[PW91] TaNbMo (No. 156): ΔEf = -0.08 eV per atom
[PBE+D3(BJ)] ZrMo2ReS8 (No. 156), under biaxial strain of +2.4% in the (0001) plane: perpendicular strain ε⊥ along the (0001) normal = -0.640 %
[PBEsol] TaWCo (No. 156), lattice parameters set to TaWMo values: calculated electronic band gap = 0.00 eV
[LDA] PtCu3As2 (P-4m2): volume per atom = 14.2 Å³ per atom
[revTPSS] Ge: volume per atom = 21.6 Å³ per atom [experiment: volume 22.63 Å³/atom (298 K, diffraction)]
[PBE] In2GaAl3As6 (No. 8): average As-site bond length (4 nearest neighbors) = 2.549 angstrom
[PBE] NbWO4 (No. 14): a = 5.027 angstrom, length of lattice vector b = 5.066 angstrom, unit cell dimension c = 5.056 angstrom, crystallographic density Dx = 8.790 g/cm^3, mean nearest-neighbour distance = 2.035 angstrom, interaxial angle β in the conventional cell = 91.19 °
[CHGNet 0.3.0 (machine-learned potential)] Pb2ZrTiO6 (No. 160), under biaxial strain of -0.8% in the (0001) plane: volume per atom = 14.0 Å³ per atom
[LDA] Ga2NP (No. 160), at 9 gigapascals: electronic DOS in a window of about ±0.2 eV centered on the Fermi energy = 0.073 states/eV per atom
[PBEsol] W2Mo2Ge3Si5 (No. 6): volume per atom = 13.9 Å³ per atom
[MACE-MPA-0 (machine-learned potential)] LaScTa2O8 (Cm): volume per atom = 13.9 Å³ per atom
[rev-vdW-DF2] MnNbS4 (Amm2), +2.4% biaxial strain in the (100) plane, other dimensions held: mean nearest-neighbour distance = 2.403 angstrom, shortest Nb–neighbor distance in the first coordination shell = 2.474 angstrom, longest Nb bond length in the first coordination shell = 2.484 angstrom
[LDA] ordered Sn0.125Si0.875C (No. 6), shear strain of +1.5% between the [010] and [100] directions: me* = 0.34 m_0
[HSE06] CuGe2Sn3O6 (No. 99) (remark: doubtful: a missing or small moment may come from starting with too little spin, or none): magnetization M = 0.00 μB/atom
[PBE] CoAgTe4 (No. 14): electronic DOS in a window of about ±0.4 eV centered on the Fermi energy = 0.516 states/eV per atom
[PBE0@PBE] LiBiO3 (No. 15): calculated electronic band gap = 2.81 eV [experiment: LiBiO3 (Pccn): optical gap 1.7 eV (diffuse reflectance)]
[LDA] AgInCuSn (No. 6), -1% uniaxial deformation along [001]: electronic DOS in a window of about ±0.2 eV centered on the Fermi energy = 0.346 states/eV per atom
[PBEsol] ordered W0.5Mo0.5N (No. 164), shear strain of +3.6% between the [0001] and [11-20] directions: electronic DOS in a window of about ±0.2 eV centered on the Fermi energy = 0.435 states/eV per atom, mean Fermi velocity ⟨vF⟩ = 7.355 10⁵ m/s, E_strained − E_unstrained = 11.96 meV/atom, shear stress σs = 10.79 GPa
[PBEsol] Rb4Sb3Br3 (No. 8): mean first-shell distance ⟨R⟩ for the Rb site = 3.753 angstrom
[PBEsol] orthorhombic MgGeN2 (Pna21), +1.5% biaxial strain in the (001) plane: volume per atom = 12.0 Å³ per atom
[PBE] Ge2MoCrTe6, sheet, isotropic in-plane strain of +1%: mean nearest-neighbour distance = 2.636 angstrom, out-of-plane distance between the outermost atoms = 3.453 angstrom, shortest Ge–neighbor distance in the first coordination shell = 2.417 angstrom, longest Ge bond length in the first coordination shell = 2.646 angstrom
[LDA] cubic GeTe: Voigt–Reuss–Hill shear modulus = 46.87 GPa, isotropic Young's modulus in the Voigt–Reuss–Hill (VRH) scheme = 111.4 GPa, second-order elastic constant C11 = 179.7 GPa, second-order elastic constant C12 = -0.31 GPa, second-order elastic constant C44 = 29.31 GPa [experiment: GeTe (R3m): shear modulus 20 GPa (resonant ultrasound spectroscopy at room temperature), Young's modulus 50.9 GPa (resonant ultrasound spectroscopy at room temperature)]
[r2SCAN+rVV10] Cs2NaCoF6 (No. 166), (0001) biaxial strain, ε∥ = +1%, ε⊥ = 0: maximum local spin moment = 3.118 μB, E_strained − E_unstrained = 0.994 meV/atom, average in-plane normal stress (+ tensile, − compressive) = 0.947 GPa
[PET-MAD-S 1.6+D3(BJ) (machine-learned potential)] TaO2F (No. 131), at 4.5 gigapascals: volume per atom = 14.6 Å³ per atom